Calculated properties

In the lab, Ag (Fm-3m) shows a volume of 17.05 Å³/atom (293 K, diffraction). At the PET-OMat-S (machine-learned potential) level, elemental silver shows a volume of 17.9 Å³ per atom.